Computed values

Compound  Symmetry  System  Method  Remark  Result  observed
MoWV2Te8  Pmm2  -1.5% biaxial strain parallel to (010)  PBEsol  doubtful  density of states within about 0.4 eV of the Fermi level 0.552 states/eV per atom  -
SnGe9Si6  P3m1  +1% uniaxial strain along [0001]  GFN1-xTB (tight binding)  doubtful: so small a gap may close between the k-points  calculated band gap 0.02 eV  -
W4Se5Te3  P3m1  +1.5% biaxial strain in (0001), no Poisson relaxation  PET-MAD-S 1.6+D3(BJ) (machine-learned potential)  -  energy relative to the unstrained cell 5.570 meV/atom; mean in-plane stress, positive in tension 2.557 GPa  -
In2Ni3PBr  R3m  +2% biaxial strain in (0001), no Poisson relaxation  r2SCAN  -  calculated band gap 0.00 eV  -
Sc4InN5  Immm  -0.8% biaxial strain in the (010) plane  PBE  -  volume 11.7 Å³/atom  -
AlInSc2O6  P-6m2  external pressure of 16 GPa  GW (G0W0 from PBE)  -  calculated smallest direct gap 5.002 eV  -
rhombohedral barium titanium oxide  -  +0.8% biaxial strain parallel to (0001)  PET-MAD-S 1.6 (machine-learned potential)  -  volume 13.2 Å³/atom  unstrained BaTiO3 (R3m): volume = 12.83 Å³/atom (diffraction)
B2NAs  P-6m2  -  PBE+rVV10L  -  volume 13.9 Å³/atom  -
SrHF  F-43m  -  PBEsol  -  lowest optical phonon at the zone centre (negative if imaginary) 221.5 cm⁻¹; mean electronic relative permittivity 2.827; long-wavelength refractive index (mean over directions) 1.681; birefringence (extraordinary less ordinary index) 0.000  -
AsAlO3  R3m  external pressure of 6 GPa  PW91  -  electron effective mass 0.70 m_e  -
Ga7Te10  R32  at 8 GPa  HSE06@PBE  -  calculated band gap 1.35 eV  -
Ag5Pt3  Pm  -  PBEsol  -  volume 15.9 Å³/atom  -
CdGe2CuO4  Pmm2  external pressure of 6 GPa  PBE+D3(BJ)  -  density of states within about 0.2 eV of the Fermi level 0.402 states/eV per atom  -
Pb2Si3C3Sn2  R3m  -  PBE  -  volume 19.2 Å³/atom  -
Al3Nb4C6  P6_3/mmc  -  MACE-MPA-0 (machine-learned potential)  -  elastic constant C44 143.8 GPa; Poisson's ratio (Hill average) 0.286; longitudinal speed of sound in a polycrystal 8.550 km/s; transverse speed of sound in a polycrystal 4.678 km/s; elastic Debye temperature 689.3 K  -
Co12NbTi3  Cmmm  -0.75% biaxial strain parallel to (010)  PET-OMat-S (machine-learned potential)  -  energy relative to the unstrained cell 1.585 meV/atom; mean in-plane stress, positive in tension -2.947 GPa  -